When monoclinic SnSiO₄ (C2) is calculated with r2SCAN, the reciprocal of the direction-averaged inverse hole effective mass is 2.032 m₀.
We ran optB88-vdW on trigonal Mo₄SSeTe₆ (P3m1) and found that its computed VBM–CBM gap is 0.0 eV.
When a 2D form of WSeTe is calculated with HSE06 (remark: doubtful), the ionization potential is 4.9 eV.
We ran PBEsol on monoclinic InAlO₃ (Cm) (-1% biaxial strain in the (001) plane) and found that its longest O–X distance (X = first-shell neighbor) is 2.161 Å and its lattice strain Δd/d0 of the (001) planes is 0.510 %.
We ran PBEsol on monoclinic PtIr₇Ge₇Si (Cm) and found that its D_calc is 14.09 g/cm^3, its nearest-neighbor distance averaged over all atoms is 2.454 Å, its cell length a is 12.55 Å, its cell parameter along the b axis is 7.006 Å, its lattice parameter c is 5.569 Å and its conventional unit cell angle β is 90.15 °.
When tetragonal Sr₂TiPbO₆ (I4/m) is calculated with PBEsol, the D_calc is 6.633 g/cm^3, the nearest-neighbor distance averaged over all atoms is 2.099 Å, the cell length a is 5.659 Å, the lattice parameter c is 8.227 Å and the ⟨dNN⟩ (Pb site, 6-fold coordination) is 2.152 Å.
When trigonal NbCrN₂ (P3m1) is calculated with LDA, the electronic density of states near the Fermi level (within about 0.2 eV) is 0.609 states/eV per atom, the Fermi velocity averaged over the Fermi surface is 2.971 10⁵ m/s, the spin polarization P close to the Fermi level is -12.31 % and the maximum spin magnetic moment on a single atom is 1.365 μ_B.
We ran r2SCAN on tetragonal MnFe₂Pt₄Ni₅ (P4mm) (+3% uniaxial strain along [001]) and found that its electronic density of states near the Fermi level (within about 0.4 eV) is 0.554 states/eV per atom, its spin polarization P close to the Fermi level is -39.50 % and its maximum spin magnetic moment on a single atom is 3.814 μ_B.
When ZnSe (+3% biaxial strain in the (001) plane, other dimensions held) is calculated with GW (G0W0@PBE), the computed VBM–CBM gap is 2.0 eV. As measured, unstrained ZnSe (F-43m) has a band gap of 2.7 eV (bulk).
When SbBa3 (Fm-3m) is calculated with PBE, the electronic density of states near the Fermi level (within about 0.2 eV) is 1.515 states/eV per atom, the Fermi velocity averaged over the Fermi surface is 3.217 10⁵ m/s, the stiffness matrix element C11 is 7.55 GPa, the stiffness matrix element C12 is 19.24 GPa and the stiffness matrix element C44 is 7.53 GPa.
When GeSi3C3Sn (Cm) (+1% biaxial strain in the (100) plane, other dimensions held) is calculated with r2SCAN, the computed VBM–CBM gap is 0.0 eV.
We ran PBE0@PBE on a 2D form of ZrSe₂ (+2.4% uniaxial strain along a shortest lattice vector) and found that its E_vac − E_CBM is 4.4 eV.
When CuPt-ordered Ga2AsSb (R3m) (-2.25% biaxial strain in the (0001) plane) is calculated with LDA, the computed VBM–CBM gap is 0.0 eV. Experiment gives unstrained GaAs0.5Sb0.5 (alloy, F-43m) a band gap of 0.81 eV.
When tetragonal ZnGa₂ (P4/mmm) is calculated with PBEsol, the enthalpy of formation is 0.0 eV atom⁻¹.
When a sheet of SnP2S6 (+4% biaxial strain in its plane) is calculated with PBE, the elastic strain energy is 15.19 meV atom⁻¹ and the average in-plane stress (tensile positive) is 1.638 N/m.
We ran MACE-MPA-0 (machine-learned potential) on a 2D form of CrGeTe₃ (+2.4% biaxial strain in its plane) and found that its elastic strain energy is 9.462 meV atom⁻¹ and its average in-plane stress (tensile positive) is 1.433 N/m.
We ran PW91 on WP (P-6m2) (on the lattice of NbP) and found that its softest optical mode frequency at q = 0 (negative if unstable) is 309.7 cm^-1.
We ran PET-OMAD-S+D3(BJ) (machine-learned potential) on CsKPtF6 (F-43m) and found that its atomic volume is 17 Å³ per atom.
When Au3CuSn4 (C2/m) (-2% biaxial strain in the (001) plane) is calculated with SevenNet-0 (machine-learned potential), the atomic volume is 22 Å³ per atom.
When RbH2PO3Te (Cm) is calculated with PBEsol, the static dielectric constant κ is 7.
When hexagonal NiSi (P6₃/mmc) (started as NiAs type) is calculated with GFN1-xTB (tight binding), the atomic volume is 14 Å³ per atom. Experiment gives NiSi (Pnma) a volume of 12.15 Å³/atom (diffraction).
When tetragonal K₂AuFeH₆ (P4/mmm) is calculated with PBEsol, the magnetic moment is 0.2 μB/atom.
When monoclinic Zn₇GeO₈ (Cm) is calculated with rev-vdW-DF2, the atomic volume is 11 Å³ per atom.
We ran PBE on orthorhombic InAlPSb (Pmm2) (-1.2% uniaxial strain along [001]) and found that its computed minimum direct band gap is 0.361 eV.
We ran LDA on cubic perovskite SrNbO₃ and found that its electronic density of states near the Fermi level (within about 0.2 eV) is 0.239 states/eV per atom.
When TiCoGe (P-62m) (-1.5% biaxial strain in the (0001) plane) is calculated with PBE, the lattice strain Δd/d0 of the (0001) planes is 1.592 %.
When cubic Sc₃TiN₄ (Pm3̄m) (-0.75% biaxial strain in the (110) plane) is calculated with PBE, the atomic volume is 11 Å³ per atom.
When trigonal InAlN₂ (P3m1) (+2% uniaxial strain along [0001]) is calculated with PBE, the mean transverse strain ε_trans is -0.454 %.
When tetragonal MnFeCo₆ (P4/mmm) is calculated with SevenNet-0 (machine-learned potential), the Voigt–Reuss–Hill shear modulus is 55.75 GPa and the Young's modulus (Voigt–Reuss–Hill average) is 147.3 GPa.
When trigonal InAsO₄ (P3₁21) is calculated with PBEsol, the atomic volume is 15 Å³ per atom.
We ran PBE on tetragonal LiBiGe₂O₆ (P4/mmm) and found that its stiffness matrix element C33 is 258.1 GPa, its stiffness matrix element C44 is 99.47 GPa, its Poisson's ratio (Voigt–Reuss–Hill average) is 0.273, its aggregate compressional wave velocity VP is 6.519 km/s, its isotropic aggregate VS is 3.643 km/s and its Debye temperature (elastic) is 544.0 K.
When PtAg3 (P2/m) (on the lattice of PtCu3) is calculated with PBE, the nearest-neighbor distance averaged over all atoms is 2.548 Å and the ⟨dNN⟩ (Ag site, 14-fold coordination) is 2.752 Å.